First-principles data

Within PBEsol+DMFT, a thin film exposing the (010) face of Ru2CuAl3 (about 12 Å thick ({110} on the underlying cubic axes), with W for the outermost Ru) is found to have a largest lasting moment of a d shell in the paramagnet of 0.058 μB, a largest instantaneous moment of a d shell of 1.354 μB and a mass enhancement of the quasiparticles of 1.041.
A (11-20) film of Mg2PbS3 (about 8 Å thick (on the ordered crystal's own axes), with Hg for the outermost Pb) was studied in optB86b-vdW, where its ionization potential equals 6.03 eV.
A neutral vacant Te site in Hf2BTe in R-3m, no. 166 (28-atom cell, from the pure elements) was studied in MS-PBEl (remark: doubtful: it includes the strain energy of another functional's geometry), where its formation energy equals 2.47 eV.
Within DFT-HSE06, a neutral As vacancy (site 3 of 6) in GaAl6As6Sb in Cm (42-atom cell) is found to have a calculated widest gap near the Fermi level of 0.383 eV, a net spin moment of the cell of 1 μB and a largest spin moment on one atom of 0.045 μB.
An Ag atom occupying a Zn lattice site (site 1 of 3) in Ca2Zn3Al in Cm, no. 8 (8.33% Ag) was studied in TASK, where its density of states within about 0.4 eV of the Fermi level equals 0.385 states/eV per atom.
the YZr2N3 (001) surface in I4/mmm, no. 139 (13.9 Å film) was studied in TM, where its density of states within about 0.2 eV of the Fermi level equals 0.268 states/eV per atom.
Within r²SCAN+D3(BJ), a neutral Cu-on-Si antisite in Zr2Cu2GeSiSb2 in P-4m2 (32-atom cell, from the pure elements) (remark: doubtful: it includes the strain energy of another functional's geometry) is found to have a formation energy of 1.09 eV.
Within DFT-PBEsol, Rb2GeClBr3 in Immm, no. 71 is found to have a volume of 33.9 Å³/atom.
A neutral Te-on-Pd antisite in kotulskite (PdTe) in P63/mmc (32-atom cell) was studied in DFT-PBEsol, where its density of states within about 0.4 eV of the Fermi level equals 0.505 states/eV per atom.
Within DFT-PBEsol, the L21 ThAu2In (110) surface (5.0 Å film) (remark: doubtful) is found to have a density of states within about 0.2 eV of the Fermi level of 0.781 states/eV per atom.
Within DFT-r2SCAN, a Te atom occupying a Br lattice site in a sheet of RhBr3 (1 in 24) is found to have a net spin moment of the cell of 1 μB and a largest spin moment on one atom of 0.404 μB.
Within DFT (LDA), the SnPtO4 (110) surface in I41md, no. 109 (9.3 Å film) (remark: doubtful: it includes the strain energy of another functional's geometry) is found to have a surface energy of 1.89 J/m2.
Within PET-OMAD-S (machine-learned potential), ordered Ga0.2Al0.8As in I-4m2, no. 119 (remark: without LO-TO splitting) is found to have a highest zone-center phonon of 385 cm-1.
ZnSnAsSb in I212121, no. 24 was studied in vdW-DF2, where its volume equals 32.4 Å³/atom.
Within optPBE-vdW, Ir2AuZn3 in P4/mmm, no. 123 is found to have a density of states within about 0.2 eV of the Fermi level of 0.286 states/eV per atom.
Rb2CuTaSe4 in Fddd was studied in HISS, where its calculated band gap equals 3.26 eV.
Within DFT (LDA), MgTa2O6 in P42/mnm is found to have a calculated widest gap near the Fermi level of 2.862 eV and a calculated gap between filled and empty levels of 2.862 eV. In experiments on it, the band gap is 4.28 eV (absorption edge in optical transmission).
Co7Pd4Ni5 in Pmm2, no. 25 was studied in DFT-r2SCAN, where its lattice constant a equals 2.586 Å, its lattice constant b equals 4.154 Å and its lattice constant c equals 17.66 Å.
Within DFT (LDA), LaNiPt3Ga6 in P-6m2, no. 187 (remark: doubtful: it includes the strain energy of another functional's geometry) is found to have an energy of mixing from LaPt4Ga6 and LaNi4Ga6 in the P-6m2 structure of -3.652 meV/atom.
Within WC, neutral Al on the Pt site in RhPtAl2 in Cmmm, no. 65 (32-atom cell) is found to have a density of states within about 0.4 eV of the Fermi level of 0.339 states/eV per atom.
A neutral vacant Sc site in YScSb2 in P-3m1, no. 164 (36-atom cell, from the pure elements) was studied in DFT-r2SCAN, where its formation energy equals 4.47 eV.
Bi substituting for As (next to 3 Pd and 6 Zr) in ZrPdAs in P31m (1 in 9) was studied in rVV10 (remark: doubtful: the average over energy may be far from the value at the Fermi level itself, and can even change the other way), where its density of states within about 0.4 eV of the Fermi level equals 0.604 states/eV per atom.
A Lu atom occupying an Ag lattice site in chalcopyrite AgInSe2 in I-42d, no. 122 (1 in 8) was studied in DFT-HSE06 (remark: doubtful: it includes the strain energy of another functional's geometry), where its substitution energy equals -0.84 eV.
the Ag6ZnGa5 (010) surface in C2/m, no. 12 (13.1 Å film) was studied in DFT-PBEsol, where its work function equals 4.36 eV.